Within r2SCAN+rVV10, ordered BCl2I [Pm] is found to have a volume of 32 Å^3/atom.

Ba3Ca3Mn2N8 [P212121] was studied in r²SCAN, where its volume equals 17 Å^3/atom.

NaNd2CuS4 [Cmcm] was studied in r²SCAN, where its volume equals 24 Å^3/atom.

Within r²SCAN, Gd4Co3Ga16 [P4/mmm] is found to have a volume of 17 Å^3/atom.

Within r²SCAN, Sc5IrGa2 [I4/mcm] is found to have a volume of 20 Å^3/atom.

Within r2SCAN+rVV10, C14H15IO4S [P-1] is found to have a volume of 10 Å^3/atom.

Within r²SCAN, Rb3Na2AgF9 [C2/m] is found to have a volume of 16 Å^3/atom.

Within r2SCAN+rVV10, TiTaF [Cm] is found to have a volume of 15 Å^3/atom.

CaHfRu6B4 [Pmmm] was studied in r²SCAN, where its volume equals 13 Å^3/atom.

In experiments on C4H10CdN6OS2 (P2/c), the volume is 11.93 Å³/atom (294 K, diffraction). C4H10CdN6OS2 [P2/c] was studied in r2SCAN+rVV10, where its volume equals 11 Å^3/atom.

YPtSn [Pnma] was studied in r²SCAN, where its volume equals 22 Å^3/atom.

Within r2SCAN+rVV10, NaBaNbSe4 [P21/m] is found to have a volume of 30 Å^3/atom.

K2AgCuCl5 [Cmc21] was studied in r2SCAN+U+rVV10, where its volume equals 25 Å^3/atom.

Within r2SCAN+U, Li2GaVO4 [P-1] is found to have a volume of 9 Å^3/atom.

Within r²SCAN, MgZrIr2 [Fm-3m] is found to have a volume of 16 Å^3/atom.

SrCu2S2 [Pnma] was studied in r²SCAN, where its volume equals 18 Å^3/atom.

Within r2SCAN+U, Ba3NpTi2O9 [P-3m1] is found to have a volume of 14 Å^3/atom.

K2Au2ThSe4 [C2/m] was studied in r2SCAN+rVV10, where its volume equals 27 Å^3/atom.

Na2FeInO4 [P2/m] was studied in r2SCAN+U, where its volume equals 12 Å^3/atom.

Within r²SCAN, La4Pd9Al24 [P-1] is found to have a volume of 18 Å^3/atom.

Pd6AuH3 [P1] was studied in r²SCAN, where its volume equals 12 Å^3/atom.

Within r2SCAN+rVV10, AgBi [P21/m] is found to have a volume of 24 Å^3/atom.

Within r²SCAN, Ag13In2 [P-1] is found to have a volume of 18 Å^3/atom.

Within r2SCAN+rVV10, TlAlThS4 [P21/m] is found to have a volume of 25 Å^3/atom.